DFT results

r2SCAN meta-GGA gives Ti₃Cu₄ [I4/mmm, #139] a volume of 13.7 Å³ per atom. In the lab, it shows a volume of 13.86 Å³/atom (diffraction).

r2SCAN meta-GGA predicts that Mn₂B [Fddd, #70] has a volume of 8.6 Å³ per atom. As measured, Mn2B (I4/mcm) has a volume of 9.29 Å³/atom (diffraction).